Calculated properties

MnCoNiAl (space group P4mm) was studied in DFT (PBE), where its magnetization M equals 1.14 μB per atom. Experiment gives MnCoNiAl (alloy, Pm-3m) a saturation moment per atom of 1.17 μB (0 K, VSM at 1.5 T).
SrYCoO4 (space group Cmmm, no. 65) (Amm2 chemical order, 67% hetero-pairs) was studied in DFT (PBEsol), where its magnetization M equals 0.03 μB per atom.